Formula  Space group  System  Theory  Remark  Result  measured
(001) NiSeS surface  P213  14.2 Å film  r²SCAN  -  density of states within about 0.2 eV of the Fermi level 0.706 states/eV per atom  -
La2IrRhB2N2  P-4m2  -  r²SCAN  -  lattice constant a 3.879 Å; lattice constant c 7.519 Å; density 9.139 g/cm³; mean distance to the nearest neighbour 1.918 Å; shortest distance between two atoms 1.477 Å  -
TaSn2  I4/mcm  neutral missing Ta atom (V_Ta), 24-atom cell, Sn-rich  HSE06  doubtful: it includes the strain energy of another functional's geometry  formation energy 1.43 eV  -
Li4NbFe3O12  P2  neutral missing Li atom (V_Li) (site 4 of 4), 40-atom cell  PBEsol+DMFT  not the ground state  largest lasting moment of a d shell in the paramagnet 2.826 μB; largest instantaneous moment of a d shell 3.092 μB  -
corundum-type In2O3  -  In-site Ir (Ir_In), 1 in 12  r²SCAN  doubtful  calculated widest gap near the Fermi level 1.466 eV  undoped In2O3 (corundum type, R-3c): band gap = 3.0 eV (approximate)
NiAu4Cu3Sn4  Pmmm  neutral Sn self-interstitial (Sn_i), 24-atom cell  r²SCAN  -  density of states within about 0.4 eV of the Fermi level 0.353 states/eV per atom  -
(100) alpha-cristobalite GeO2 surface  -  7.5 Å film  TM  -  calculated smallest direct gap 3.235 eV  bulk GeO2 (rutile, P42/mnm): band gap = 4.68 eV (10 K, optical absorption)
La2IrRhP2O2  P-4m2  neutral missing O atom (V_O) (site 2 of 2), 32-atom cell, from the pure elements  r2SCAN+D3(BJ)  -  formation energy 5.66 eV  -
(001) TiSe2 surface  Fd-3m  5.0 Å film  HSE06  -  calculated band gap 1.24 eV  bulk TiSe2 (1T, normal (undistorted) phase, P-3m1): band gap = 0.08 eV (single crystal, ARPES)
(001) Sn2HgBi2 surface  P-1  11.5 Å film  HSE12  -  work function 4.17 eV  -
Al6PAs3Sb2  P3m1  neutral missing Sb atom (V_Sb) (site 1 of 2), 48-atom cell, from the pure elements  r²SCAN  doubtful  formation energy 3.25 eV  -
Cu7BiO12  Im-3  neutral interstitial H atom (H_i), 40-atom cell, from the pure elements  MACE-MPA-0 (machine-learned potential)  -  formation energy -1.01 eV  -
(10-10) Al3AsSb2 surface  P63mc  7.3 Å film  PBEsol  -  ionization energy 4.88 eV  -
PdCuZn2  P4/mmm  Pd-site Ag (Ag_Pd), 1 in 8  BEEF-vdW  -  substitution energy 1.21 eV  -
RbK2SbBr6  R3  Br-site Se (Se_Br) (site 2 of 2), 1 in 18  LDA  -  net spin moment of the cell 1 μB; largest spin moment on one atom 0.167 μB  -
NiCu3  P4/mmm  -  r2SCAN+SOC  -  density of states within about 0.2 eV of the Fermi level 0.534 states/eV per atom  -